First-principles data

| Compound | Space group | Case | Method | Volume [Å³/atom] | experiment |
|---|---|---|---|---|---|
| Nb3C2 | R-3m | ISPIN = 1 | DFT (PBE) | 13.0 | - |
| CsAuTe | Pmma | - | DFT (r2SCAN) | 41.0 | volume 39.55 Å³/atom (diffraction) |
| Sc2RuSi | Fm-3m | - | DFT (PBE) | 17.0 | - |
| Cs2TiF6 | P-3m1 | - | hybrid DFT (HSE06) | 19.4 | volume 18.59 Å³/atom (295 K, diffraction) |
| W2ReB6 | Cmcm | no spin | DFT (PBE) | 9.4 | - |
| Na4CoO4 | P-42_1c | - | DFT (PBE) | 13.7 | - |
| Zn2(BO3)(OH) | P2_1 | - | DFT (r2SCAN) | 11.8 | - |
| Mo2IrB2 | Pnnm | - | DFT (r2SCAN) | 11.2 | volume 11.20 Å³/atom (diffraction) |
| Mn2AlB2 MAB phase | Cmmm | - | DFT (PBE) | 9.1 | volume 9.35 Å³/atom (diffraction) |
| KSrTaO4 | Cmcm | - | hybrid DFT (HSE06) | 14.6 | - |
| Au2ReBr2Cl4 | P2_12_12 | - | r2SCAN+rVV10 | 25.1 | - |
| Ag5Pb2O6 | P-31m | - | DFT (PBEsol) | 15.0 | volume 15.03 Å³/atom (diffraction) |
| Be2GeSiN4 | Pm | - | r2SCANh | 8.7 | - |
| Sr2MnMoO6 | R-3 | - | r2SCAN+U | 12.8 | Sr2MnMoO6 (P21/c): volume 12.81 Å³/atom (diffraction) |
| KLi2Bi | Pmmn | - | r2SCAN+rVV10 | 28.5 | - |
| LaC4 | Pbam | - | DFT (PBE) | 11.1 | - |
| Ta2WNiSe | P4/nmm | - | r2SCAN+rVV10 | 16.7 | - |
| AgBr | Pm-3m | - | hybrid DFT (HSE06) | 28.6 | AgBr (Fm-3m): volume 24.04 Å³/atom (diffraction) |
| B-type Sc2O3 | - | - | DFT (PBE) | 11.3 | Sc2O3 (Ia-3): volume 11.80 Å³/atom (diffraction) |
| Ce2Co5B2 | R-3m | - | DFT (PBE) | 12.4 | Ce2Co5B2 (P63/mmc): volume 12.58 Å³/atom (diffraction) |
| CsBiTh2O6 | Fm-3m | - | r2SCANh | 18.9 | - |
| FeOsTe4 | P2/m | - | DFT (r2SCAN) | 22.3 | - |
| Gd3Ta2N6 | I4/mmm | - | DFT (r2SCAN) | 14.0 | - |
| Hf5Rh2In4 | Pbam | - | DFT (r2SCAN) | 20.1 | volume 19.88 Å³/atom (diffraction) |